| Crystal | Space group | Case | Theory | Remark | Result | measured |
|---|---|---|---|---|---|---|
| Pd5CuSn6 | P-3m1 | at the lattice parameters of Au5CuSn6 | PBEsol | - | average nearest-neighbor distance ⟨dNN⟩ 2.754 Å; average Pd-site bond length (8 nearest neighbors) 2.807 Å | - |
| MgCr2O4 | Cmc21 | - | WC | - | magnetization M 0.00 μB per atom | - |
| Au2BiSbSe4 | Cc | - | PBEsol | doubtful: it includes the strain energy of another functional's geometry | formation enthalpy -0.08 eV atom⁻¹ | - |
| CrMoN2 | Pmm2 | - | RPBE | - | DOS within ~0.2 eV of EF 0.685 states/eV per atom | - |
| Hf4VC5 | I4/mmm | - | MACE-MPA-0 (machine-learned potential) | - | cell volume per atom 12.0 A^3/atom | - |
| MoCoSi | F-43m | - | PBEsol | - | C12 164.0 GPa; C44 89.77 GPa; largest on-site spin moment 0.317 μ_B; VRH Poisson's ratio 0.323; polycrystalline longitudinal sound velocity 6.830 km s⁻¹; transverse sound velocity vt of the polycrystalline aggregate 3.490 km s⁻¹ | - |
| Cr2MnSb3 | P-3m1 | -1% biaxial strain in the (0001) plane | PBEsol | - | perpendicular strain ε⊥ along the (0001) normal 0.757 % | - |
| CdZn4Se5 | R3m | - | PBE | - | directionally averaged hole effective mass (harmonic mean) 0.302 m₀ | - |
| Co3Pd | Imm2 | -3.6% biaxial strain in the (010) plane | MEAM (force field) | - | cell volume per atom 11.9 A^3/atom | - |
| alpha-cristobalite silica | - | - | HSEsol | - | computed band-gap energy 7.38 eV | SiO2 (amorphous, fused silica): band gap = 9.0 eV (298 K) |
| Gd4NiGa12 | Im-3m | - | PBE+U | - | largest on-site spin moment 6.930 μ_B | - |
| Ti3Si3N8 | P-6 | - | MACE-MPA-0 (machine-learned potential) | - | C44 42.74 GPa; VRH Poisson's ratio 0.344; polycrystalline longitudinal sound velocity 7.332 km s⁻¹; transverse sound velocity vt of the polycrystalline aggregate 3.572 km s⁻¹; θD from the mean sound velocity 520.4 K | - |
| Co3Pt2Ni3 | P4mm | - | PET-OMat-S (machine-learned potential) | - | formation enthalpy -0.08 eV atom⁻¹ | - |
| MgTiS3 | P1 | strained +1.5% in shear between [100] and [010] | r²SCAN | doubtful: the differences between the cells may be largely numerical noise or rounding | computed minimum direct energy gap 0.394 eV | - |
| rutile magnesium fluoride | P4_2/mnm | - | PBE+D4 | - | cell volume per atom 11.5 A^3/atom | volume = 10.73 Å³/atom (diffraction) |
| Fe2Co4InSi | R-3m | +3% (0001) biaxial strain | PBE | doubtful | DOS within ~0.2 eV of EF 0.352 states/eV per atom; spin polarization near the Fermi level 7.10 % | - |
| TbMn2S4 | Cccm | - | PBE | - | cell volume per atom 20.1 A^3/atom | - |
| InAlO3 | R32 | - | MACE-MPA-0 (machine-learned potential) | without LO-TO splitting | highest phonon wavenumber at q = 0 (without LO–TO splitting) 655 1/cm | - |
| PZT 50/50 | Pmm2 | uniaxial [100] strain of +1.5% | PBEsol | doubtful | electron effective mass m* 0.99 m₀ | - |
| Ga2ScBN4 | Pm | at the lattice parameters of Ga2AlBN4 | PBEsol | - | electron effective mass m* 0.34 m₀ | - |
| Pb4Sb2S5Te2 | R-3m | uniaxial [1-100] strain of -0.8% | rev-vdW-DF2 | doubtful: the gap is so narrow that the bands may be inverted | directionally averaged hole effective mass (harmonic mean) 0.101 m₀ | - |
| tetragonal barium peroxide | - | uniaxial [100] strain of +2% | PBEsol | - | electron effective mass m* 0.57 m₀ | - |
| Ga4AsSb3 | Fmm2 | - | PBE | - | relative energy vs. Pmm2 ordering -2.505 meV atom⁻¹ | - |
| EuH2 | Pnma | +1.5% biaxial strain in the (001) plane | PBEsol | - | largest on-site spin moment 6.581 μ_B; ΔE vs. the undeformed cell 1.399 meV atom⁻¹; average in-plane stress (tensile positive) 1.387 GPa | - |